Calculated properties

1. Sc3TeS2 [#164], (0001) plane strained biaxially by -0.75%: r²SCAN+D3(BJ) εzz (z normal to the (0001) plane) 0.556 %
2. AgMnTe2 [#160]: OFR2 (remark: not the ground state) total magnetic moment per atom 1.0 μB per atom
3. beta-gallium selenide, uniaxial [11-20] strain of -2%: SCAN0 calculated minimum direct energy gap 2.991 eV; vs experiment: unstrained GaSe (P63/mmc): smallest direct gap 1.97 eV (powder, diffuse reflectance)
4. RuCu5 [#123]: PET-OMAD-S (machine-learned potential) mean atomic volume 12 Å³ per atom